| compound | space group | theory | volume [Å³ per atom] | experiment |
|---|---|---|---|---|
| WCoPt₆ | C2/m | r2SCAN | 14.9 | - |
| CoInSn₂Te | P4/mmm | r2SCAN+rVV10 | 24.2 | - |
| Cu₂AuAsSe₄ | I4̄2m | r2SCAN | 22.6 | - |
| Sr₂SiO₄ | P2₁/m | r2SCAN | 14.8 | - |
| SrB₂Se₄ | Cc | r2SCAN | 23.6 | - |
| Ca₂Au₂Pb | P4/mbm | r2SCAN | 24.9 | volume 24.72 Å³/atom (293 K, diffraction) |
| C₇H₁₄O₆ | C2 | r2SCAN+rVV10 | 7.6 | - |
| SrAg2ZnF6 | P21/c | r2SCAN | 14.6 | - |
| SrNiPdSn2 | I-4m2 | r2SCAN | 22.8 | - |
| La2SnCl2 | P-3m1 | r2SCAN+rVV10 | 30.5 | - |
| Ba3LaInW2O12 | R3m | r2SCAN | 13.8 | - |
| Rb₂LiAgF₆ | Fm3̄m | r2SCAN | 14.5 | - |
| CaNiP4O12 | C2/c | r2SCAN+U | 12.7 | - |
| CsEu2Cl5 | I4/mcm | r2SCAN+rVV10 | 28.9 | - |
| Sc₅Ir₄Pt | P4/mmm | r2SCAN | 16.8 | - |
| K3VMo3O13·2H2O | C2/m | r2SCAN | 13.1 | volume 13.09 Å³/atom (293 K, diffraction) |